Computed values

BiVO$_{3}$ (space group R3c) | PET-OMat-S (machine-learned potential) | mean atomic volume 13.0 Å^3/atom
In$_{2}$Ga$_{2}$Te$_{3}$S$_{3}$ (space group Cm) | rev-vdW-DF2 | mean atomic volume 27.3 Å^3/atom
Ca$_{2}$TeF$_{2}$ (space group P$\bar{3}$m1) | PBEsol | mean atomic volume 20.3 Å^3/atom
tellurium(VI) fluoride (space group Im$\bar{3}$m), at 6 gigapascals | r²SCAN+D3(BJ) | mean atomic volume 14.3 Å^3/atom
Ga$_{7}$AlTe$_{3}$Se$_{5}$ (space group P3m1), +0.75% (0001) biaxial strain | MACE-MPA-0+D3(BJ) (machine-learned potential) | mean atomic volume 26.6 Å^3/atom
CHF$_{3}$ (space group P6$_{3}$), at 8 gigapascals | HSE06+D3 | mean atomic volume 8.7 Å^3/atom
Co6PdRu (space group Pmm2) | r²SCAN | mean atomic volume 11.8 Å^3/atom
orthorhombic AuBa2N (space group Cmcm), +1% (001) biaxial strain | PBEsol | mean atomic volume 26.2 Å^3/atom
TiFe$_{2}$Cd (space group P4/mmm) | PBEsol (remark: doubtful) | mean atomic volume 13.5 Å^3/atom
yttrium orthotantalate (space group P$\bar{4}$m2), at 10 gigapascals | r²SCAN | mean atomic volume 10.9 Å^3/atom; vs measured: YTaO4 (P2/c) at ambient pressure: volume 12.22 Å³/atom (diffraction)
Rh3IrAl4 (space group P4/mmm) | vdW-DF-C09 | mean atomic volume 13.4 Å^3/atom
Ti$_{3}$VC$_{2}$P$_{2}$ (space group P$\bar{3}$m1), +1.2% axial strain in the [0001] direction | MACE-MPA-0 (machine-learned potential) | mean atomic volume 12.1 Å^3/atom
BaPbSn$_{2}$O$_{6}$ (space group Amm2) | r²SCAN (remark: doubtful) | mean atomic volume 14.0 Å^3/atom
CoIr$_{2}$Al$_{4}$ (space group C2/m) | r²SCAN | mean atomic volume 14.4 Å^3/atom
Au$_{2}$SnBi (space group Amm2) | PBEsol | mean atomic volume 23.9 Å^3/atom
TiSn$_{2}$PtS$_{8}$ (space group Cm), at 1 gigapascals | rev-vdW-DF2 | mean atomic volume 20.3 Å^3/atom